DFT results

compound  space group  case  method  remark  result  expt.
monoclinic Zr2CoSb (zirconium cobalt antimonide)  P2_1/m  -  r2SCAN  -  calculated band gap Eg 0.00 eV  -
Nb3WMo4  P4/mmm  -  r2SCAN  -  average volume per atom 16.4 Å³ per atom  -
monoclinic intermetallic Fe3PtNi4  C2/m  -4.5% biaxial (010) strain at constant perpendicular cell length  TM  -  net spin moment 1.38 μ_B/atom  -
K4NaLiB2P4  Cm  at 2 GPa  r2SCAN  -  energy at which optical absorption first reaches 10 per micrometre 2.643 eV; reflectance at 589 nm 20.99 %; RI at 589 nm 2.691; 589 nm extinction coefficient 0.000; RI at 193 nm 1.803; 193 nm extinction coefficient 1.216  -
Cr2PdCu  P4/mmm  -  HSE12  doubtful: it relaxed to a cell whose proportions differ from the given one's by over 8%  net spin moment 0.00 μ_B/atom  -
tetragonal La2Ni4CuSi3 (lanthanum nickel copper silicide)  P-4m2  -1.5% (110) biaxial strain  optB88-vdW  -  calculated band gap Eg 0.00 eV  -
tetragonal Ba2Cd2Sb2O  I4/mmm  -  PBEsol  -  average volume per atom 28.1 Å³ per atom  -
ZnFe2O4  Imma  -  HSE06  -  calculated lowest direct band-gap energy E_dir 2.688 eV; Hill shear modulus 74.12 GPa; polycrystalline Young's modulus (Hill) 197.3 GPa; largest single-site spin moment (m_max) 4.125 μ_B; Poisson's ratio (Hill) 0.331; longitudinal wave velocity of the polycrystalline aggregate 7.367 km s⁻¹  ZnFe2O4 (Fd-3m): shear modulus 62.5 GPa (single crystal, Hill average of ultrasonic elastic constants of Watanabe et al.), ordered moment 3 μB (single crystal, for Fe, 6 K, single-crystal neutron diffraction), longitudinal speed of sound 6.918 km/s (single crystal, Hill average of ultrasonic elastic constants of Watanabe et al.); ZnFe2O4 (spinel, Fd-3m): smallest direct gap 2.3 eV (optical)